Computed values

According to r²SCAN, Pb2Ni2Mg13 (I4/mmm, no. 139) (no spin) has a formation energy per atom of -0.07 eV/atom.
According to r²SCAN, CeRe5B4 (P2/m) has a calculated band gap Eg of 0.00 eV.
At the HSE level, vacancy-ordered double perovskite Rb2TiCl6 (Fm-3m) shows a calculated minimum direct band gap of 3.48 eV.
According to r²SCAN, Rb3CuO3 (P-62m) has a formation energy per atom of -1.11 eV/atom.
At the r²SCAN level, Ir3Mo (Pm-3m, no. 221) shows a V/N of 14.4 Å³/atom. Experiment gives Ir3Mo (P63/mmc) a volume of 14.29 Å³/atom (diffraction).
At the r²SCAN level, LT-CoLiO2 shows a V/N of 7.9 Å³/atom. In experiments on CoLiO2 (R-3m), the volume is 8.06 Å³/atom (diffraction).
At the GGA-PBE level, PdMgTb (P-62m, no. 189) shows a density ρ of 7.29 g/cm3, a decomposition energy (negative if stable) of -23 meV per atom and a DOS at the Fermi level of 0.85 per eV per atom.
At the r²SCAN level, Ni3Li2I2O12 (R-3, no. 148) shows a formation energy per atom of -0.83 eV/atom.
According to r²SCAN, Ag3Rb3F13 (C2/m, no. 12) has a V/N of 17.6 Å³/atom.
At the r²SCAN+rVV10 level, PbPtNa2 (P63/mmc, no. 194) shows a V/N of 22.6 Å³/atom.
At the GGA-PBE level, AlB3O6 (C2221, no. 20) shows a V/N of 13.7 Å³/atom.
At the r²SCAN level, Mn2Co5Sb (I41/amd) shows a formation energy per atom of -0.10 eV/atom.
According to r²SCAN+rVV10, Li3N (Fm-3m, no. 225) has a formation energy per atom of -0.33 eV/atom. When Li3N (P6/mmm) is measured, the formation enthalpy is -164 kJ/mol.
According to GGA-PBE, Au2LaGe2 (I4/mmm, no. 139) has a calculated band gap Eg of 0.00 eV.
At the r²SCAN level, AlBeAuNb5 (Fmmm, no. 69) shows a V/N of 16.6 Å³/atom.
According to r²SCAN+rVV10, Fe2Co2Cs4O9 (C2, no. 5) has a density ρ of 4.30 g/cm3 and an atomization energy per atom of 4.45 eV/atom.